DFT results

1. double perovskite Sr2CaMoO6: GW (G0W0 from r2SCAN) calculated minimum direct energy gap 4.29 eV, quasiparticle weight at the valence band maximum 0.73, quasiparticle renormalization factor Z at the CBM 0.78, calculated fundamental gap including spin–orbit effects 4.27 eV, calculated smallest direct gap including spin–orbit coupling (SOC) 4.29 eV [measured: band gap = 2.7 eV (powder, diffuse reflectance), optical gap = 2.7 eV (at room temperature, from the onset of optical absorption)]
2. Zr3O3N2 [Cmc21]: r²SCAN calculated minimum direct energy gap 3.30 eV
3. Rb2HfW3O12 [R-3m]: HSE calculated minimum direct energy gap 4.01 eV, calculated fundamental gap including spin–orbit effects 3.76 eV, calculated smallest direct gap including spin–orbit coupling (SOC) 3.98 eV
4. Cs3K2UO6 [C2/m]: HSE calculated minimum direct energy gap 0.88 eV
5. InTe [R-3m]: GW (G0W0 from r2SCAN) calculated minimum direct energy gap 1.21 eV, quasiparticle weight at the valence band maximum 0.77, quasiparticle renormalization factor Z at the CBM 0.78, calculated fundamental gap including spin–orbit effects 1.11 eV, calculated smallest direct gap including spin–orbit coupling (SOC) 1.11 eV [measured: InTe (I4/mcm): band gap = 0.22 eV (polycrystal, optical absorption); InTe (tetragonal TlSe-type, I4/mcm): band gap = 0.4 eV (77 K, scanning tunnelling spectroscopy)]
6. ordered In1.5Ga0.5O3 [Ia-3]: HSE calculated minimum direct energy gap 2.83 eV, calculated fundamental gap including spin–orbit effects 2.75 eV
7. Tl2PbNiF6 [Pmmn]: HSE calculated minimum direct energy gap 4.76 eV, calculated fundamental gap including spin–orbit effects 4.43 eV
8. C22H4F8O2 [P-1]: r2SCAN+rVV10 calculated minimum direct energy gap 2.09 eV
9. RbGeCl2F [P21/m]: HSE calculated minimum direct energy gap 5.29 eV, calculated fundamental gap including spin–orbit effects 5.28 eV
10. KCdMnBr5 [C2/c]: HSE calculated minimum direct energy gap 3.84 eV
11. RbSnBr2F [P21/m]: r2SCAN+rVV10 calculated minimum direct energy gap 3.12 eV, calculated fundamental gap including spin–orbit effects 3.06 eV
12. RbAgPS3 [C2/m]: HSE calculated minimum direct energy gap 2.76 eV, calculated fundamental gap including spin–orbit effects 2.71 eV
13. Na2PdS2 [Cmc21]: HSE calculated minimum direct energy gap 2.59 eV, calculated fundamental gap including spin–orbit effects 2.03 eV
14. Ba3Sr2Sb3 [P63/mcm]: HSE calculated minimum direct energy gap 0.53 eV, calculated fundamental gap including spin–orbit effects 0.48 eV
15. Ca3Mn2W2O12 [P1]: HSE calculated minimum direct energy gap 2.76 eV, calculated fundamental gap including spin–orbit effects 2.62 eV
16. Rb3Ce2ScS6 [C2/m]: HSE calculated minimum direct energy gap 2.84 eV